{"compound": "GaInBi2O6", "space_group": "P-6m2, hexagonal", "method": "DFT-PBEsol", "volume [Å³/atom]": 14.4}
{"compound": "Cd2SnSe3", "space_group": "P-3m1", "system": "on the lattice of Pb2SnSe3", "method": "DFT-PBE", "mean distance to the nearest neighbour [Å]": 3.064, "mean distance from the Cd site to its 6 nearest neighbours [Å]": 3.046}
{"compound": "AlCo", "space_group": "P2_13, cubic", "method": "DFT-PBEsol", "density [g/cm³]": 6.076, "mean distance to the nearest neighbour [Å]": 2.361, "lattice constant a [Å]": 4.545, "mean distance from the Al site to its 13 nearest neighbours [Å]": 2.610, "experiment": "AlCo (B2, Pm-3m): density = 6.14 g/cm³ (from lattice parameters)"}
{"compound": "wurtzite GaAs", "method": "DFT-HSE06", "theoretical band gap [eV]": 1.03, "experiment": "GaAs (sphalerite, F-43m): band gap = 1.42 eV (298 K)"}
{"compound": "TaGaO4", "space_group": "I4_1/amd, tetragonal", "system": "fixed AlTaO4 cell", "method": "PET-OMAD-S (machine-learned potential)", "remark": "without LO-TO splitting", "highest zone-center phonon [cm-1]": 980}
{"compound": "SnNbBa2O6", "space_group": "P4/mmm, tetragonal", "method": "SevenNet-l3i5 (machine-learned potential)", "lowest optical phonon at the zone centre (negative if imaginary) [cm⁻¹]": 76.66}
{"compound": "KI", "space_group": "Fm-3m, cubic", "method": "DFT (LDA)", "electron effective mass [m_e]": 0.30, "experiment": "electron mass = 0.398 m_e (NaCl structure, band mass, not polaron mass)"}
{"compound": "ZrGeHf2O8", "space_group": "P3, trigonal", "system": "8 GPa", "method": "DFT-r2SCAN", "theoretical band gap [eV]": 4.91}
{"compound": "HfCo4Al8", "space_group": "I4/mmm", "system": "+4.5% biaxial strain in the (110) plane", "method": "DFT-PBEsol", "strain normal to the (110) plane [%]": -2.553}
{"compound": "SnSe", "space_group": "P6_3/mmc, hexagonal", "method": "DFT-PBE", "density of states within about 0.2 eV of the Fermi level [states/eV per atom]": 0.201, "mean Fermi velocity [10⁵ m/s]": 6.320}
{"compound": "ZrSnSe4", "system": "sheet, -2.4% biaxial strain in its plane", "method": "DFT-PBEsol", "work function [eV]": 5.66}
{"compound": "Sn2PtS5Se", "space_group": "P3m1", "system": "+1% uniaxial strain along [0001]", "method": "DFT (LDA)", "theoretical smallest direct gap [eV]": 1.142}
{"compound": "YbMn2SbBi", "space_group": "P3m1, trigonal", "system": "ε_[0001] = -0.8%, uniaxial", "method": "DFT-PBEsol", "remark": "doubtful", "density of states within about 0.2 eV of the Fermi level [states/eV per atom]": 0.251}
{"compound": "AlBiFe2O6", "space_group": "R3", "system": "+1.5% uniaxial strain along [0001]", "method": "DFT-PBEsol", "magnetic moment [μB/atom]": 0.00}
{"compound": "NaSb", "space_group": "P2_1/c, monoclinic", "system": "(100) plane strained biaxially by -1.6%", "method": "PET-MAD-S 1.6+D3(BJ) (machine-learned potential)", "volume [Å³/atom]": 27.7, "experiment": "unstrained NaSb (P21/c): volume = 29.80 Å³/atom (diffraction)"}
{"compound": "NbTaC", "space_group": "P3m1, trigonal", "method": "DFT-PBEsol", "remark": "doubtful: it includes the strain energy of another functional's geometry", "formation energy [eV/atom]": -0.60}
{"compound": "Be4CdSTe4", "space_group": "Imm2, orthorhombic", "method": "DFT-PBEsol", "electron effective mass [m_e]": 0.35}
{"compound": "Co2PtNiSi4", "space_group": "Pm", "system": "at 1.5 GPa", "method": "DFT-PBEsol", "volume [Å³/atom]": 12.4}
{"compound": "Al3PSb2", "space_group": "I-4m2", "method": "PET-MAD-S 1.6 (machine-learned potential)", "formation energy [eV/atom]": -0.35}
{"compound": "Na2Li2OS", "space_group": "R-3m", "method": "DFT-PBEsol", "remark": "doubtful", "hole mass (harmonic mean over directions) [m_e]": 0.929}
{"compound": "Ni2PdPt", "space_group": "C2/m, monoclinic", "system": "ε_[100] = -2%, uniaxial", "method": "BLYP", "magnetic moment [μB/atom]": 0.53}
{"compound": "Bi3SbSeTe5", "space_group": "Cm, monoclinic", "method": "r²SCAN+D3(BJ)", "theoretical smallest direct gap [eV]": 0.644}
{"compound": "NbTaLiKO6", "space_group": "C2, monoclinic", "method": "DFT-PBE", "remark": "doubtful", "hole mass (harmonic mean over directions) [m_e]": 1.753}
{"compound": "Cu2Ag3Cl5", "space_group": "C2/m, monoclinic", "method": "DFT-PBEsol", "remark": "doubtful", "hole mass (harmonic mean over directions) [m_e]": 1.785}
{"compound": "ordered Ge0.3Si0.7", "space_group": "Cm, monoclinic", "method": "SevenNet-0 (machine-learned potential)", "bulk modulus [GPa]": 78}
{"compound": "TiSnS4", "space_group": "C2/m", "method": "MACE-MPA-0 (machine-learned potential)", "remark": "doubtful: it includes the strain energy of another functional's geometry", "formation energy [eV/atom]": -0.78}
{"compound": "PtNiNd2O6", "space_group": "P2_1/c, monoclinic", "method": "PBE+U", "remark": "4f levels left out", "theoretical gap between filled and empty bands at the mesh's k-points, which can be wider than the band gap (0 if under 0.1 eV) [eV]": 1.86}
{"compound": "AuAgB4C4", "space_group": "P2/m, monoclinic", "method": "DFT-PBE", "volume [Å³/atom]": 11.8}
{"compound": "TiMnO2Br2", "space_group": "Pmm2, orthorhombic", "system": "(001) plane strained biaxially by -1%", "method": "DFT-r2SCAN", "theoretical band gap [eV]": 0.29}
{"compound": "ZrGe2SiO8", "space_group": "P3, trigonal", "method": "SevenNet-l3i5 (machine-learned potential)", "volume [Å³/atom]": 20.2}
{"compound": "4H-SnS2", "method": "PBE+D3(BJ)+SOC", "remark": "doubtful: it includes the strain energy of another functional's geometry", "formation energy [eV/atom]": -0.52, "experiment": "SnS2 (berndtite, P-3m1): formation enthalpy = -40 kcal/mol"}
{"compound": "GaS", "system": "2D sheet", "method": "DFT-PBEsol", "ionization potential [eV]": 6.32}